Computed values

Formula & Symmetry & Case & Theory & Result & lab value \\
\hline
LaPdSb2 & P4/nmm, No. 129 & - & DFT (r2SCAN) & incompressibility 68 GPa & - \\
Ag8Mg3Ga4WF28 & P1, No. 1 & - & HSEsol & theoretical band gap Eg 1.1 eV & - \\
Mn2Ga2S5 & P-3m1 & - & r²SCAN+rVV10 & crystal density 3.83 g cm⁻³; E_compound − E_competing phases 15 meV/atom; atomisation energy per atom 4.10 eV per atom & density 3.73 g/cm³ (trigonal) \\
GdHBrF & R-3m, No. 166 & - & PBEsol ΔSCF, scaled to measurement & estimated lowest 4f→5d absorption energy of Ce³⁺ 4.16 eV & - \\
Bi2SeS2 & Pnma, No. 62 & - & HSE06+D3 & average volume per atom 25 Å³ per atom & - \\
LiSbO2 & C2/c & - & the RPA on parting layers (on PBEsol's orbitals, with r²SCAN+D4's spacing and relaxation) & RPA exfoliation energy 12.7 meV/Å^2 & - \\
Sc3Al & P63/mmc, No. 194 & - & DFT (r2SCAN) & total magnetic moment per atom 0.4 μ_B/atom & - \\
Ir4Al13 & C2/m, No. 12 & - & DFT (r2SCAN) & formation energy -0.7 eV per atom & - \\
Sn2Te3O8 & Cmcm, No. 63 & - & DFT (r2SCAN) & average volume per atom 17 Å³ per atom & - \\
Ir6Zn5Si(100) surface & Immm, No. 71 & slab: large & RPBE & adsorption energy of atomic chlorine at the GGA-RPBE level -0.68 eV; *OH adsorption energy ΔE from RPBE 0.24 eV; E_ads(Cl) − E_ads(OH) (RPBE) -0.92 eV & - \\
K4As2Se5 & Cm, No. 8 & - & DFT (r2SCAN) & total magnetic moment per atom 0.0 μ_B/atom & - \\
double perovskite LiLa2RuO6 & - & neutral oxygen vacancy (V_{O}) & r²SCAN+U & net magnetic moment of the vacancy supercell relative to the pristine supercell 2 μB & - \\